Compound	Space group	Case	Functional	Remark	Result	expt.
Sr2Mg2Sb3	P-1, no. 2	neutral magnesium vacancy defect (Vac_{Mg}) (site 2 of 2), calculated in a cell of 28 atoms	r2SCAN+rVV10	-	calculated widest gap near the Fermi level 0.654 eV; calculated gap between filled and empty levels 0.000 eV	-
magnesium orthovanadate	Cmce, no. 64	antimony on the magnesium site (Sb_{Mg}) (site 2 of 2), 1-in-6 replacement	HSE06	-	calculated widest gap near the Fermi level 1.769 eV; calculated gap between filled and empty levels 0.119 eV; net spin moment of the cell 1 μB; largest spin moment on one atom 0.462 μB	undoped Mg3V2O8 (Cmce): optical gap 3.85 eV (fundamental absorption boundary, optical absorption)
copper metasilicate	Pmma, no. 51	-	GW (G₀W₀@HSE06)	not the ground state; doubtful	calculated widest gap near the Fermi level 6.119 eV	CuSiO3 (dehydrated dioptase, R-3): band gap 3.52 eV (powder, 300 K, UV-VIS reflectance)
Hg12Zn6TeS11Se6	Cm, no. 8	-	PBEsol0	-	calculated widest gap near the Fermi level 1.182 eV; calculated gap between filled and empty levels 1.182 eV	-